ordered PtSe₁.₇₅Te₀.₂₅ [P3m1, no. 156], substitutional As on the Se site (As_Se) (site 1 of 7), 1 in 21
functional: r2SCAN+D3(BJ)
electronic DOS in a window of about ±0.4 eV centered on the Fermi energy: 0.232 states/eV per atom

CoC₆N₆H₈O₂ [C2/m, no. 12], neutral missing N atom (V_N) (next to 1 C), 46-atom cell
functional: r2SCAN
computed max. energy gap near E_F: 1.333 eV
computed occupied-unoccupied gap: 1.333 eV

Ca8 Rh1 [Fm3̄m, no. 225], (111)-oriented surface, 19.1 Å film
functional: HSE06
remark: doubtful
electronic DOS in a window of about ±0.2 eV centered on the Fermi energy: 0.698 states/eV per atom

ScAlNb2O8 [Cm], neutral Al-on-Nb antisite (5-fold site), 36-atom cell, from the pure elements
functional: r2SCAN+D3(BJ)
remark: doubtful: it includes the strain energy of another functional's geometry
formation energy E_f: 4.88 eV

Br1 Cl2 Mn1 Rb1 [I4/mcm, no. 140], neutral missing Rb atom (V_Rb), 40-atom cell
functional: PBEsol
remark: doubtful
total magnetization of the cell: 0.276 μB
largest single-site spin moment (m_max): 4.207 μB

As1 Fe3 P2 Ti3 [P6̄2m, no. 189]
functional: MACE-MPA-0 (machine-learned potential)
Debye characteristic temperature from elastic data: 523.8 K

lead palladium oxide [Imma, no. 74], neutral missing O atom (V_O), 32-atom cell
functional: HSEsol
remark: doubtful: the average over energy may be far from the value at the Fermi level itself, and can even change the other way
electronic DOS in a window of about ±0.4 eV centered on the Fermi energy: 0.009 states/eV per atom

Ag2 Ca1 Mg4 [P4₂/mnm, no. 136], neutral missing Ca atom (V_Ca), 28-atom cell
functional: r2SCAN
mean outward displacement of first-shell atoms from the defect site: 0.027 Å
maximum change in position of a host atom: 0.117 Å

Sn1 Ta2 Te6 [C2/m, no. 12]
functional: rVV10
formation energy: -0.21 eV atom⁻¹

Hg1 Pb1 Sr1 [P6₃mc, no. 186]
functional: r2SCAN
a-axis length: 5.046 Å
unit-cell edge length c: 8.303 Å
density ρ: 8.985 g/cm³
mean distance to the closest neighbouring atom: 3.118 Å
closest atom–atom distance: 3.015 Å
lab value: a = 4.995, c = 8.172 Å (cell quoted from ICSD entry 602710)

Mo1 Nb2 W2 [Fmm2, no. 42], (010)-oriented surface, 6.8 Å film
functional: r2SCAN
mean distance to the closest neighbouring atom: 2.727 Å
separation of the film's two opposite outermost atomic planes: 4.624 Å
closest atom–atom distance: 2.684 Å

Bi1 S3 Sb1 [C2/m, no. 12], atomically thin sheet, 2 layers
functional: HSE06+D3
mean distance to the closest neighbouring atom: 2.510 Å
thickness between the outermost atoms: 16.08 Å
average interlayer distance d: 9.511 Å